{"compound": "YScIn2N4", "space_group": "P4mm", "method": "LC-ωPBE", "calculated smallest valence-to-conduction band gap at the same k-point [eV]": 6.559}
{"compound": "Mg5PdAl", "space_group": "P4/mmm", "method": "PET-MAD-S 1.6 (machine-learned potential)", "frequency of the lowest Γ-point optical mode (negative values denote imaginary frequencies) [cm⁻¹]": 119.8}
{"compound": "BaCa2P2", "space_group": "P-3m1", "method": "MACE-MPA-0 (machine-learned potential)", "cell volume per atom [Å³ per atom]": 30.5}
{"compound": "β-lithium antimonide", "system": "biaxially strained by +1% in the (001) plane", "method": "r²SCAN", "calculated density [g/cm3]": 3.363, "mean NN distance [Å]": 2.839, "shortest Sb–neighbor distance in the first coordination shell [Å]": 2.839, "longest Sb bond length in the first coordination shell [Å]": 2.839, "(001) out-of-plane strain [%]": -0.928, "experiment": "unstrained Li3Sb (β, BiF3 type, Fm-3m): density = 3.34 g/cm³ (X-ray density)"}
{"compound": "Hf2ZrCN2", "space_group": "I4/mmm", "method": "r²SCAN-L", "cell volume per atom [Å³ per atom]": 12.1}
{"compound": "LaNi2P2", "space_group": "I4/mmm", "system": "at p = 5 GPa", "method": "GGA-PBEsol", "c-axis resistivity–mean free path product [10⁻¹⁶ Ω m²]": 12.30}
{"compound": "Be2Zn3CdSe4Te2", "space_group": "P1", "method": "GGA-PBEsol", "Debye temperature ΘD from the average sound velocity [K]": 270.0}
{"compound": "PtS", "space_group": "P42/mmc", "method": "GFN1-xTB (tight binding)", "remark": "doubtful: it relaxed to a cell whose proportions differ from the given one's by over 8%", "cell volume per atom [Å³ per atom]": 18.6, "experiment": "volume = 18.36 Å³/atom (diffraction)"}
{"compound": "LaScPd2", "space_group": "P4/mmm", "method": "MACE-MPA-0 (machine-learned potential)", "B0 [GPa]": 72}
{"compound": "BeHgS2", "space_group": "Pmn21", "method": "GGA-PBEsol", "cell volume per atom [Å³ per atom]": 18.8}
{"compound": "ScPtAs", "space_group": "F-43m", "system": "constrained to the ScPtSb lattice", "method": "r²SCAN", "mean NN distance [Å]": 2.753, "mean bond length between the As site and its 4 nearest neighbours [Å]": 2.753}
{"compound": "monoclinic BaCO3", "space_group": "P21/m", "method": "HSE06+BSE", "electron–hole binding energy of the lowest direct excitonic state [eV]": 2.318, "index of refraction n at a wavelength of 589 nm accounting for electron-hole attraction": 1.754, "experiment": "BaCO3 (aragonite type, Pnma): refractive index = 1.62 (average over the principal directions)"}
{"compound": "CaPt5Bi6", "space_group": "R32", "method": "GGA-PBEsol", "calculated bandgap [eV]": 0.00}
{"compound": "Mg2Hg3Zn3Se8", "space_group": "P3m1", "method": "PET-OMAD-S+D3(BJ) (machine-learned potential)", "ΔEf [eV per atom]": -0.54}
{"compound": "WCoPt", "space_group": "Imm2", "system": "+2% strain applied along the [010] axis", "method": "OFR2", "calculated bandgap [eV]": 0.00}
{"compound": "CoIn2", "space_group": "P4/mmm", "method": "PBEsol+DMFT", "largest lasting magnetic moment of any d shell in the paramagnetic regime [μB]": 0.215, "largest instantaneous d-shell moment m_inst [μB]": 1.402, "quasiparticle mass enhancement": 1.401}
{"compound": "NaLiNb2S4", "space_group": "P-3m1", "method": "PET-OMAD-S (machine-learned potential)", "C44 [GPa]": 43.91, "polycrystalline Poisson's ratio ν (Hill average)": 0.238, "polycrystalline longitudinal sound velocity [km s⁻¹]": 5.782, "polycrystalline shear wave velocity [km s⁻¹]": 3.389, "Debye temperature ΘD from the average sound velocity [K]": 439.9}
{"compound": "La2Ga3Ge", "space_group": "Pmm2", "method": "GGA-PBEsol", "cell volume per atom [Å³ per atom]": 22.7}
{"compound": "HfNbN", "space_group": "Cmmm", "method": "HSE", "calculated bandgap [eV]": 0.00}
{"compound": "Fe2AsPTe2", "space_group": "P-1", "method": "N12", "cell volume per atom [Å³ per atom]": 16.2}
{"compound": "TiPdPtAu", "space_group": "I-4m2", "method": "GGA-PBEsol", "remark": "without LO-TO splitting", "ω_max(Γ) [cm⁻¹]": 215}
{"compound": "MgCd5S6", "space_group": "Cm", "system": "(010) biaxial strain, ε∥ = -3.6%, ε⊥ = 0", "method": "BEEF-vdW", "E_strained − E_unstrained [meV/atom]": 28.07, "mean in-plane stress σ∥ (positive = tensile) [GPa]": -4.802}
{"compound": "alpha-O", "space_group": "C2/m", "system": "at 4.5 GPa", "method": "rVV10", "highest spin magnetic moment among all atomic sites [μB]": 0.645}
{"compound": "Na2ZnGeSeS3", "space_group": "Cm", "method": "GGA-PBEsol", "remark": "doubtful", "harmonic average of the effective mass of holes over crystal directions [m₀]": 0.996}
{"compound": "CuAg8", "space_group": "I4/mmm", "method": "MACE-MPA-0 (machine-learned potential)", "Hill-averaged shear modulus GH [GPa]": 26.83, "isotropic Young's modulus in the Voigt–Reuss–Hill (VRH) scheme [GPa]": 72.87, "C11 [GPa]": 131.1, "C12 [GPa]": 48.75, "C13 [GPa]": 76.97, "C33 [GPa]": 103.1}
{"compound": "CuHg2AlSe4", "space_group": "I-4", "method": "GGA-PBEsol", "ΔEf [eV per atom]": -0.41}
{"compound": "TaIrCu2", "space_group": "I4/mmm", "method": "GGA-PBEsol", "cell volume per atom [Å³ per atom]": 13.6}
{"compound": "Pt9Al2Sn", "space_group": "P-3m1", "method": "PET-OMat-S (machine-learned potential)", "B0 [GPa]": 202}
{"compound": "Ca5Sb2OTe", "space_group": "P4/mmm", "method": "DFT-LDA", "me* [m₀]": 0.18}
{"compound": "GaSiP", "space_group": "R3m", "method": "PET-MAD-S 1.6 (machine-learned potential)", "lattice thermal conductivity (κxx + κyy + κzz)/3 at 300 K [W/m-K]": 51.29, "phonon thermal conductivity κph in the plane normal to c at 300 K [W/m-K]": 56.57, "c-axis lattice thermal conductivity at 300 K [W/m-K]": 40.73, "κl,avg (300 K, no isotope scattering) [W/m-K]": 53.39}
{"compound": "In4Al3P6Sb", "space_group": "Cm", "method": "r²SCAN", "frequency of the lowest Γ-point optical mode (negative values denote imaginary frequencies) [cm⁻¹]": 55.64}
{"compound": "Al3In2As5", "space_group": "Imm2", "method": "PBE0", "polycrystalline shear wave velocity [km s⁻¹]": 2.897, "Debye temperature ΘD from the average sound velocity [K]": 328.5}